DFT results

| Formula | Space group | System | Method | Remark | Result | experiment |
|---|---|---|---|---|---|---|
| ordered Ge₀.₅Sn₀.₂₅Si₀.₂₅O₂ | #1 | 1/1 SL | r2SCAN | - | electron effective mass 0.52 m_e | - |
| ordered In₀.₅Ga₀.₅Se₀.₅Te₀.₅ | - | freestanding sheet, bilayer, parallel stacking, Se over Ga | PBE+D4 | doubtful | ionization potential 4.80 eV | - |
| zincblende gallium(III) phosphide | #216 | - | revPBE | - | volume 21.7 Å³/atom | volume = 20.24 Å³/atom (diffraction) |
| MgSrCa₂Si₂ | #26 | 1/1 SL | optB88-vdW | doubtful: the gap is so narrow that the bands may be inverted | hole mass (harmonic mean over directions) 0.308 m_e | - |
| ordered Hf₀.₂₅Zr₀.₂₅Ti₀.₅Ge | #25 | 1/1 SL | PBEsol | - | formation energy -0.56 eV/atom | - |
| CuAu-ordered Al₀.₅Ga₀.₅N | - | 1/1 SL | PBEsol+D3(BJ) | - | electron effective mass 0.25 m_e | - |
| anti-K2NiF4-type Ca₄As₂O | - | - | MACE-MPA-0+D3(BJ) (machine-learned potential) | - | volume 22.4 Å³/atom | - |
| BiSbTe3 | - | sheet, two layers, turned 180°, Te over Bi | LDA | - | calculated band gap 0.46 eV | - |
| WZrC | #156 | - | PET-MAD-S 1.6 (machine-learned potential) | - | elastic constant C44 27.75 GPa; highest zone-centre vibration of the computed cell 614.5 cm⁻¹ | - |
| SnSTe | - | freestanding sheet, 180°-twisted bilayer, Te-on-S stacking | optB86b-vdW | doubtful | work function 5.65 eV | - |
| ordered GaP₀.₅Sb₀.₅ | #160 | - | PBE | - | formation energy -0.21 eV/atom | - |
| CdPbHg2Se4 | P3m1 | 2 + 2 superlattice | PBEsol | - | volume 31.0 Å³/atom | - |
| orthorhombic silicon disulfide | - | - | HSE06@PBE | - | calculated band gap 3.83 eV | - |
| SnVSe₄ | #164 | - | LDA | - | density of states within about 0.4 eV of the Fermi level 0.547 states/eV per atom; spin polarisation near the Fermi level 53.40 %; largest spin moment on one atom 1.126 μB | - |
| PtNiCu | P3m1 | - | EAM (force field) | - | bulk modulus 165 GPa | - |
| TlLuPI | - | freestanding sheet, 180°-twisted bilayer, Tl-on-Lu stacking | HSE06 | doubtful: the run may have ended in a false, metastable or unconverged electronic or spin state | electron affinity 4.24 eV | - |
| ZrTe₂ (zirconium ditelluride) | - | freestanding sheet, parallel-stacked bilayer with Te directly above non-interfacial Te | PBE+D3(BJ) | - | work function 4.88 eV | - |
| Ni₂CuFe | #10 | - | EAM (force field) | - | volume 11.3 Å³/atom | - |
| ordered AlP₀.₇₅As₀.₂₅ | #38 | - | mBJ | - | hole mass (harmonic mean over directions) 0.370 m_e | - |
| NbO₂F (niobium dioxyfluoride) | #123 | - | B3LYP | - | calculated band gap 2.67 eV | NbO2F (alloy, Pm-3m): band gap = 3.1 eV (diffuse reflectance) |
| NiFeB₂ | #38 | - | PBE | - | density of states within about 0.4 eV of the Fermi level 0.446 states/eV per atom; spin polarisation near the Fermi level -1.61 %; largest spin moment on one atom 0.774 μB | - |
| Zr₂LaRbO₆ | #38 | - | PBEsol | doubtful: it includes the strain energy of another functional's geometry | formation energy -3.26 eV/atom | - |
| Mg₃Sb₂As₂P₂ | #111 | 2/2 SL | r2SCAN | - | volume 26.7 Å³/atom | - |
| ScHfN₂ | #123 | 1/1 SL | PBEsol | - | density of states within about 0.4 eV of the Fermi level 0.217 states/eV per atom | - |
| InS | - | sheet, two layers, parallel, S over In | r²SCAN+rVV10 | - | electron affinity 4.55 eV | - |
| Ge₂SbBiSe₅ | - | freestanding sheet | r²SCAN+rVV10 | doubtful | ionization potential 5.40 eV | - |
| PtNiSiGe | Pm | 1 + 1 superlattice | PET-OMat-S (machine-learned potential) | - | formation energy -0.44 eV/atom | - |
| Ca₄AsPO | #107 | 3/3 SL | PBEsol | - | formation energy -1.74 eV/atom | - |
| Rb2KAuO | P4/mmm | - | PBEsol | - | lattice constant a 5.499 Å; lattice constant c 5.174 Å; density 4.489 g/cm³; mean distance to the nearest neighbour 2.890 Å; mean distance from K to its 2 nearest neighbours 2.587 Å | - |
| ordered In₀.₅Al₀.₂₅Ga₀.₂₅N | #6 | 1/1 SL | GFN1-xTB (tight binding) | - | volume 14.7 Å³/atom | - |
| PtSSe | - | freestanding sheet, bilayer, 0° twist, Se atop Se | PBE+D3(BJ) | doubtful | ionization potential 5.70 eV | - |
| chalcopyrite silver aluminium sulfide | - | - | HSE06@PBE | - | calculated band gap 3.11 eV | band gap = 3.13 eV (chalcopyrite) |